{"formula": "Cd3ZnO4", "sg": "Pm", "case": "+5.4% shear strain between [001] and [010]", "xc": "SOGGA11-X", "calculated minimum direct band gap [eV]": 3.175, "experiment": "unstrained Cd3ZnO4 (alloy, Fm-3m): optical gap = 2.8 eV"}
{"formula": "Pt-Rh-Zn compound Pt₂RhZn", "sg": "Pmm2", "xc": "PBEsol", "cell volume per atom [A^3/atom]": 14.2}
{"formula": "calcium rhodium gallium germanide CaRh₃GaGe", "sg": "P6̄m2", "xc": "PET-OMAD-S (machine-learned potential)", "shear modulus (VRH average) [GPa]": 67.61, "E_Hill [GPa]": 174.6, "C11 [GPa]": 201.7, "C12 [GPa]": 72.43, "C13 [GPa]": 118.2, "C33 [GPa]": 272.8}
{"formula": "Y-Ag-Ga-Al compound YAgGa₂Al", "sg": "I4̄m2", "xc": "PET-OMat-S (machine-learned potential)", "remark": "without LO-TO splitting", "top zone-centre optical mode [cm^-1]": 259}
{"formula": "calcium scandium selenide CaSc₂Se₄", "sg": "I422", "case": "using the CaAl₂Se₄ cell parameters", "xc": "PBEsol", "calculated band gap [eV]": 0.73}
{"formula": "4H-Ge", "sg": "P63/mmc", "case": "+3.6% biaxial strain in the (11-20) plane, other dimensions held", "xc": "PBEsol", "calculated band gap [eV]": 0.00}
{"formula": "Co4PtAl5", "sg": "P4/mmm", "xc": "MS2", "average DOS within approximately ±0.2 eV of the Fermi level [states/eV per atom]": 0.254}
{"formula": "magnesium mercury zinc selenide MgHgZnSe₃", "sg": "Pmm2", "xc": "PBEsol", "cell volume per atom [A^3/atom]": 25.7}
{"formula": "CuAlTe2", "sg": "I-42d", "case": "-3% biaxial strain in the (100) plane", "xc": "MACE-MPA-0+D3(BJ) (machine-learned potential)", "cell volume per atom [A^3/atom]": 26.5}
{"formula": "Sr₃AsBi", "sg": "Pmmn", "xc": "PBEsol", "hole effective mass m_h* harmonically averaged over directions [m0]": 0.704, "shear modulus (VRH average) [GPa]": 20.22, "E_Hill [GPa]": 50.54, "Voigt-Reuss-Hill Poisson ratio ν_VRH": 0.249, "polycrystalline longitudinal elastic wave velocity v_l [km/s]": 3.426}
{"formula": "Ca₂Zn₃STe₄", "sg": "R3m", "xc": "PBEsol", "calculated band gap [eV]": 1.15}
{"formula": "YRh4P3", "sg": "P4/mmm", "xc": "r2SCAN+SOC", "average DOS within approximately ±0.2 eV of the Fermi level [states/eV per atom]": 0.422}
{"formula": "Zr₄SbC₂As", "sg": "P6̄m2", "xc": "PBEsol", "C44 [GPa]": 122.9, "Voigt-Reuss-Hill Poisson ratio ν_VRH": 0.280, "polycrystalline longitudinal elastic wave velocity v_l [km/s]": 6.033, "polycrystalline transverse sound velocity [km/s]": 3.336, "θ_D from the mean sound velocity [K]": 432.6}
{"formula": "TaCo2Ni", "sg": "P4/mmm", "case": "on the lattice of TaRh2Ni", "xc": "r2SCAN+SOC", "calculated band gap [eV]": 0.00}
{"formula": "palladium silver telluride Pd₅AgTe", "sg": "P4/mmm", "xc": "HSE06", "calculated band gap [eV]": 0.00}
{"formula": "C₃IN", "sg": "P2₁/m", "case": "3 GPa", "xc": "r2SCAN0", "calculated minimum direct band gap [eV]": 4.732}